Simulation summary

crystal, symmetry, functional, mean atomic volume [Å^3/atom], measured
theophrastite (Ni(OH)2), -, DFT-r2SCAN, 7.7, "volume 7.80 Å³/atom (293 K, diffraction)"
Tl2HgBr4, #4, r2SCAN+rVV10, 33.8, -
YCr2Si2C, #123, DFT-r2SCAN, 13.9, -
InTa7O19, #188, DFT-HSE06, 12.2, -
LiRhTl2, #225, DFT-PBEsol, 18.0, -
Co5F14, #2, r2SCAN+U, 12.0, -
Cs2RbAuGe4, Pmmn, r2SCAN+rVV10, 34.7, -
pyrite CuS2, -, DFT-r2SCAN, 16.1, volume 16.17 Å³/atom (diffraction)
MoNi, #11, DFT-r2SCAN, 12.9, -
Co9H, #139, DFT-r2SCAN, 10.0, -
NaCu4S4, R-3m, DFT-r2SCAN, 16.9, -
Li8Sn, I4/mmm, DFT-r2SCAN, 19.5, -
PbCdIn2Te4, C2, r2SCAN+rVV10, 31.8, -
Li2MnOS, #139, DFT-r2SCAN, 12.2, -
MgAlB2, #160, DFT-r2SCAN, 11.4, -
Rb3Lu(PO4)2, #164, HSEsol, 15.6, -